Computed values

With DFT (r2SCAN), we obtain for Cd2P3I [C2/c] a cell volume per atom of 24.2 A^3/atom. Experiment gives Cd2P3I (Cc) a volume of 23.74 Å³/atom (diffraction). With DFT (r2SCAN), we obtain for Li2ZnMo2N4 [P3m1] a cell volume per atom of 9.6 A^3/atom. Calculations on NaSnTa2S4 [R-3m] with optB86b-vdW yield a cell volume per atom of 19.3 A^3/atom. With DFT (r2SCAN), we obtain for In6PbTe2 [I4mm] a cell volume per atom of 31.3 A^3/atom. Calculations on Na3TmHg2Pb2 [P4/mmm] with DFT (PBEsol) yield a cell volume per atom of 25.7 A^3/atom. Calculations on Ac3IrPt2Sn3 [P-62m] with DFT (r2SCAN) yield a cell volume per atom of 25.4 A^3/atom. With HSE06+D3, we obtain for InTeI [Pca21] a cell volume per atom of 37.5 A^3/atom. In the lab, InTeI (P21/c) shows a volume of 38.96 Å³/atom (diffraction). With r2SCAN+rVV10, we obtain for AlSbCl6 [P63] a cell volume per atom of 28.3 A^3/atom. With DFT (r2SCAN), we obtain for BaSrIn4P4 [P-3m1] a cell volume per atom of 27.3 A^3/atom. Calculations on NaHg [Fd-3m] with DFT (PBE) yield a cell volume per atom of 25.5 A^3/atom. In the lab, NaHg (Cmcm) shows a volume of 25.26 Å³/atom (diffraction). With r2SCAN+rVV10, we obtain for Cs2SrCdBr6 [R-3m] a cell volume per atom of 37.2 A^3/atom. Calculations on NbS2Cl2 [C2/m] with r2SCAN+rVV10 yield a cell volume per atom of 21.6 A^3/atom. Experimentally, NbS2Cl2 (C2/m) has a volume of 21.75 Å³/atom (diffraction). Calculations on Ca2NiRhN2 [Pmmm] with DFT (r2SCAN) yield a cell volume per atom of 15.4 A^3/atom. With DFT (r2SCAN), we obtain for CsLa2CuSe4 [Cmcm] a cell volume per atom of 30.5 A^3/atom. In experiments on it, the volume is 29.83 Å³/atom (diffraction). With DFT (r2SCAN), we obtain for KNaSb2S4 [P1] a cell volume per atom of 28.2 A^3/atom. With HSE06+D3, we obtain for In(NH3)2HF2 [C2/m] a cell volume per atom of 9.1 A^3/atom. With r2SCAN+rVV10, we obtain for Cs2CaCl4 [I4/mmm] a cell volume per atom of 34.8 A^3/atom. Calculations on ScI3Cl6 [R-3] with r2SCAN+rVV10 yield a cell volume per atom of 31.4 A^3/atom. With DFT (r2SCAN), we obtain for Li8BaCd [R-3m] a cell volume per atom of 25.3 A^3/atom. With DFT (r2SCAN), we obtain for Nb2MoO3 [P4/mmm] a cell volume per atom of 12.2 A^3/atom. Calculations on YReB2 [Pnma] with DFT (r2SCAN) yield a cell volume per atom of 12.6 A^3/atom. With DFT (r2SCAN), we obtain for Rb2Hg3PbBi4 [P4mm] a cell volume per atom of 35.7 A^3/atom. Calculations on Mg2AuSn2 [P-4m2] with DFT (PBEsol) yield a cell volume per atom of 24.2 A^3/atom. With DFT (r2SCAN), we obtain for Sc3SiS2 [Immm] a cell volume per atom of 18.7 A^3/atom. Calculations on AcScSe2 [R3m] with DFT (r2SCAN) yield a cell volume per atom of 26.0 A^3/atom. With vdW-DF3-opt2, we obtain for SbOI [Cmce] a cell volume per atom of 23.5 A^3/atom. Calculations on NbSbS2 [P63/mmc] with r2SCAN+rVV10 yield a cell volume per atom of 20.7 A^3/atom. Calculations on YTeCl [Pmmn] with HSE06+D3 yield a cell volume per atom of 31.4 A^3/atom. With DFT (r2SCAN), we obtain for ZnBe2S3 [Cmc21] a cell volume per atom of 16.0 A^3/atom. With r2SCAN+rVV10, we obtain for CsAuBrCl2 [I4/mmm] a cell volume per atom of 30.7 A^3/atom. With r2SCAN+rVV10, we obtain for ZnIBr [Cc] a cell volume per atom of 32.5 A^3/atom. Calculations on RbAgZnS2 [P21/c] with r2SCAN+rVV10 yield a cell volume per atom of 22.1 A^3/atom.